Formula & Space group & Functional & Result & observed \\
\hline
tetragonal Pd$_2$Y & I4/mmm, No. 139 & DFT (r2SCAN) & calculated band gap 0.00 eV & - \\
rhombohedral InBO$_2$ & R$\bar{3}$m, No. 166 & r2SCAN with independent particles and HSE06's gap, where absorption reaches 1 per μm & photon energy at which absorption reaches 1 per μm 1.25 eV & - \\
triclinic GaNb$_4$ScSi$_3$ & P$\bar{1}$, No. 2 & DFT (r2SCAN) & net magnetic moment 0.00 μB/atom & - \\
orthorhombic CaBr$_2$ & Pnma, No. 62 & DFT (r2SCAN) & calculated least direct gap 4.85 eV & - \\
hexagonal ordered Sr$_{0.5}$Ca$_{0.5}$As & P$\bar{6}$2m, No. 189 & hybrid DFT (HSE06) & calculated least direct gap 1.50 eV & - \\
orthorhombic CuKO & Cmcm, No. 63 & DFT (r2SCAN) & volume 21.2 Å³/atom & CuKO (I-4m2): volume 19.82 Å³/atom (diffraction) \\
tetragonal Pd$_2$ThSi$_2$ & I4/mmm, No. 139 & DFT (PBEsol) & volume 17.4 Å³/atom & - \\
monoclinic NaCs$_2$BP$_2$ & C2/m, No. 12 & r2SCAN+rVV10 & density 3.21 g/cm³; energy above competing phases -8 meV/atom; cohesive energy 3.24 eV/atom & - \\